* Cu2Ir (Cmcm): MACE-MPA-0 (machine-learned potential) formation energy 0.17 eV per atom
* ZrWGe (I4/mmm): MACE-MPA-0 (machine-learned potential) shear modulus (Hill average) 61.53 GPa, Young's modulus (Hill average) 165.5 GPa, elastic constant C11 234.4 GPa, elastic constant C12 217.4 GPa, elastic constant C13 96.37 GPa, elastic constant C33 312.0 GPa
* zinc indium selenide (R3m): HSE06+D3 theoretical smallest direct gap 0.814 eV; vs experiment: ZnIn2Se4 (alloy, I-42m): smallest direct gap 1.82 eV
* Cu7Ag (Fm-3m): r2SCAN meta-GGA volume 12.2 Å³ per atom
* KGaSe2 (I-42d), constrained to the KInSe2 lattice: vdW-DF3-opt1 (remark: doubtful: it relaxed to a cell whose proportions differ from the given one's by over 8%) electron effective mass 0.27 electron masses
* Pt2PdFe9 (P4/mmm), -1.5% uniaxial strain along [001]: DFT (PBEsol) magnetic moment 2.07 μB per atom
* PbCdSTe (R3m), at 0.5 GPa: M06-2X theoretical band gap 3.14 eV
* SO2 (Aea2), +2% uniaxial strain along [010]: r2SCAN+D3(BJ) volume 17.0 Å³ per atom; vs experiment: unstrained SO2 (Aea2): volume 18.45 Å³/atom (143 K, diffraction)
* Ba2Ag2HfS5 (C2/m): r2SCAN meta-GGA density 5.747 g/cm³, mean distance to the nearest neighbour 2.661 Å, lattice constant a 13.23 Å, lattice constant b 3.977 Å, lattice constant c 10.51 Å, β of the conventional cell 119.9 °
* Mg2Zn3S4Te (R3m): DFT (PBEsol) volume 22.2 Å³ per atom
* HfV2TiN2 (Pm): SevenNet-l3i5 (machine-learned potential) (remark: doubtful: it relaxed to a cell whose proportions differ from the given one's by over 8%; without LO-TO splitting) highest zone-center phonon 524 cm⁻¹
* BiSbSi2O7 (C2): r2SCAN meta-GGA volume 13.5 Å³ per atom
* Ta3ReS6Se2 (Imm2), +3% equibiaxial strain in (010): HISS theoretical band gap 0.00 eV
* Hg3Sn3Se4Te2 (C2/m), constrained to the Pb3Sn3Se4Te2 lattice: HSE06 hybrid DFT theoretical band gap 0.00 eV
* Ni8Zn (I4/mmm): DFT-LDA magnetic moment 0.38 μB per atom
* C2HCl5 (Pnma), at 2 GPa: HSE06+D3 theoretical smallest direct gap 6.186 eV